Computed values

compound, space group, functional, remark, formation energy [eV/atom], measured
delta′-Ti2N, -, PW91, doubtful: it includes the strain energy of another functional's geometry, -1.48, Ti2N (P42/mnm): formation enthalpy -397.4 kJ/mol (handbook value quoted as experimental)
Zn3CdTe2Se2, Cmm2, DFT-PBEsol, -, -0.49, -
Y2HfO5, Cmcm, SevenNet-0 (machine-learned potential), -, -3.59, -
BN, Fmm2, PET-OMat-S (machine-learned potential), doubtful: it includes the strain energy of another functional's geometry, -1.31, "BN (hexagonal, P63/mmc): formation enthalpy -1.316 eV/atom (298 K)"
ordered TiGa0.5Al0.5, Pmmm, PET-OMAD-S (machine-learned potential), -, -0.47, -
Mg2SSe, P3m1, DFT-PBEsol, doubtful: it includes the strain energy of another functional's geometry, -1.34, -
VW2Si6, Immm, WC, doubtful: it includes the strain energy of another functional's geometry, -0.44, -
Ni3Sn2Sb2, C2/m, vdW-DF-cx, doubtful: it includes the strain energy of another functional's geometry, -0.13, -
IrPd2, Cmmm, PET-OMat-S (machine-learned potential), -, 0.12, -
ordered Ga0.25Al0.75Sb, R3m, DFT-PBEsol, -, -0.11, -
C40 NbSi2, P6222, DFT-PBE, doubtful: it includes the strain energy of another functional's geometry, -0.56, "formation enthalpy -161.1 kJ/mol (powder, 298 K, direct synthesis calorimetry)"
PbCdSnSe3, Cm, DFT-PBEsol, -, -0.47, -